When a sheet of TaMo2S6 is calculated with GGA-PBEsol, the near-Fermi-level density of states (DOS, window half-width ≈ 0.4 eV) is 0.321 states/eV per atom. We ran HSE06+D3(BJ) on Nb substituting for Ta in Zr3TaS8 (space group R-3m) (1 in 4) and found that its near-Fermi-level density of states (DOS, window half-width ≈ 0.4 eV) is 0.259 states/eV per atom. When Ni substituting for Pt in RuPtAl2 (space group P4/mmm) (1 in 8) is calculated with GGA-PBEsol, the near-Fermi-level density of states (DOS, window half-width ≈ 0.4 eV) is 0.205 states/eV per atom. When V3Cr5 (space group Im-3m) is calculated with rVV10, the near-Fermi-level density of states (DOS, window half-width ≈ 0.4 eV) is 0.798 states/eV per atom. When Mo substituting for Ru in B2 VRu (space group Pm-3m) (1 in 16) is calculated with SOGGA11, the near-Fermi-level density of states (DOS, window half-width ≈ 0.4 eV) is 1.398 states/eV per atom. We ran TM on an iodine-for-selenium substitution (I_Se) in V2Se (space group P4/nmm) (substitution level 1/8) and found that its near-Fermi-level density of states (DOS, window half-width ≈ 0.4 eV) is 0.813 states/eV per atom. We ran DFT-LDA on HfTaVC2 (space group R3m) and found that its near-Fermi-level density of states (DOS, window half-width ≈ 0.4 eV) is 0.442 states/eV per atom. We ran GGA-PBEsol on Mn substituting for Mg (site 2 of 4) in Mg6CuGa (space group Amm2) (1 in 24) and found that its near-Fermi-level density of states (DOS, window half-width ≈ 0.4 eV) is 0.376 states/eV per atom, its spin polarization near the Fermi level is -11.28 %, its total magnetic moment per cell is 3.334 μB and its highest spin moment of any atom is 3.397 μB. When ordered LaAs0.5Sb0.5 (space group P4/mmm) is calculated with GGA-PBEsol, the near-Fermi-level density of states (DOS, window half-width ≈ 0.4 eV) is 0.201 states/eV per atom. When θ-MnN (space group I4/mmm) is calculated with vdW-DF2, the near-Fermi-level density of states (DOS, window half-width ≈ 0.4 eV) is 0.419 states/eV per atom and the highest spin moment of any atom is 3.130 μB. When MnN (theta-MnN, tetragonally distorted NaCl type, I4/mmm) is measured, the ordered moment is 3.3 μB (for Mn, 300 K, neutron powder diffraction). We ran r²SCAN on Sc2Pt9Bi (space group P4/mmm) and found that its near-Fermi-level density of states (DOS, window half-width ≈ 0.4 eV) is 0.487 states/eV per atom. We ran SCAN+rVV10 on MoP (space group P3m1) and found that its near-Fermi-level density of states (DOS, window half-width ≈ 0.4 eV) is 0.389 states/eV per atom.